DFT-r2SCAN gives a 2D slab of rhombohedral Br3Cr (2-layer-thick film) a maximum local spin moment of 3.045 μB.
DFT-PBEsol predicts that a (11-20)-oriented surface of CGeSn2 (R3m) (5.8 Å thick film) has an EA of 4.2 eV.
DFT-r2SCAN gives an In(Sb) (q = 0) center (next to 3 Ga and 1 In) in As3Ga2In3Sb2 (Cm) (30-atom supercell) an average outward movement of the atoms coordinating the defect site of -0.030 Å and a largest atomic shift in the host crystal of 0.051 Å.
HSE06@PBE gives Al5AsInP5 (R3) a calculated E_g of 2.6 eV.
DFT-PBE predicts that CuNi2Zn (Fm-3m) has a formation energy from the elements of -0.1 eV/atom.
HSE06+D3(BJ) predicts that delta-GaSe has a calculated min. direct gap of 1.672 eV. In the lab, GaSe (P63mc) shows a band gap of 3.5 eV (film, 1 layer, 77 K, scanning tunnelling spectroscopy).
WC gives C15b AuBe5 a density of states within about 0.4 eV of the Fermi energy of 0.144 states/eV per atom.
PBE+D3(BJ) gives a Ga(Si) center (site 1 of 2) in ordered Ge0.5Si2.5N4 (I-4) (1 of 10 replaced) a net spin magnetization integrated over the cell of 0.985 μB and a maximum local spin moment of 0.110 μB.
DFT-PBEsol gives a V(O) (q = 0) center (site 4 of 5) in GeIn2O7Si (Cm) (33-atom supercell, referenced to the pure elements) a formation energy of 5.2 eV.
DFT-r2SCAN gives ordered Zn0.5Cd0.5O (P4/mmm) a V/N of 12 A^3/atom.
DFT (LDA) predicts that a 2D slab of InTe (P63/mmc) (2-layer-thick film) has a m_e* of 0.12 m_e.
DFT-PBE predicts that a vanadium-on-Zr substitution in OZr3 (P6322) (1 of 18 replaced) has a density of states within about 0.4 eV of the Fermi energy of 0.706 states/eV per atom.
DFT-PBEsol gives O4TaTi (Cmmm) a V/N of 11 A^3/atom.
GLLB-SC predicts that ordered Hf0.5Ti0.5S2 (P21212) (remark: doubtful) has a m_e* of 0.69 m_e.
MACE-MPA-0 (machine-learned potential) gives fcc Cu a V/N of 12 A^3/atom. Measurements on Cu (Fm-3m) find a volume of 11.60 Å³/atom (diffraction).
DFT-PBE gives a (10-10)-oriented surface of HfScSi (P63/mmc) (8.1 Å thick film) (remark: doubtful: it includes the strain energy of another functional's geometry) a surface energy γ of 1.5 J m-2.
TPSS predicts that a neutral Ag-on-W antisite (site 2 of 2) in W3Ag (P2/m) (24-atom cell) has a density of states within about 0.4 eV of the Fermi energy of 0.631 states/eV per atom.
PBE+D3(BJ) predicts that a 2D slab of MoSe4Ta (Pmmn) (2-layer-thick film) has a density of states within about 0.2 eV of the Fermi energy of 0.585 states/eV per atom.
DFT-PBEsol predicts that N substituting for O (site 2 of 2) in ScInGa2O6 (R3) (8.33% N) has a net spin magnetization integrated over the cell of 0.998 μB and a maximum local spin moment of 0.510 μB.
GLLB-SC gives AlGa5P6 (Cm) a calculated min. direct gap of 2.717 eV.
DFT (LDA) predicts that a Sn(I) (q = 0) center in vacancy-ordered double perovskite Cs2I6Sn (36-atom supercell, referenced to the pure elements) (remark: doubtful: it includes the strain energy of another functional's geometry) has a formation energy of 0.9 eV.
DFT-PBE gives a 2D slab of HfS8TaZr2 (remark: doubtful) a density of states within about 0.4 eV of the Fermi energy of 0.287 states/eV per atom.
DFT-PBE gives an In(Mo) center in MoSTe3W (P3m1) (1 of 4 replaced) (remark: doubtful: the moment doesn't fit the electron count, so bands are partly filled on this k-mesh) a net spin magnetization integrated over the cell of 0.778 μB and a maximum local spin moment of 0.158 μB.
DFT (LDA) predicts that a (110)-oriented surface of NbNiSi (F-43m) (5.9 Å thick film) has a mean distance to the closest neighbouring atom of 2.350 Å, a slab thickness between the outermost nuclei of 4.078 Å and a shortest interatomic distance d_min of 2.302 Å.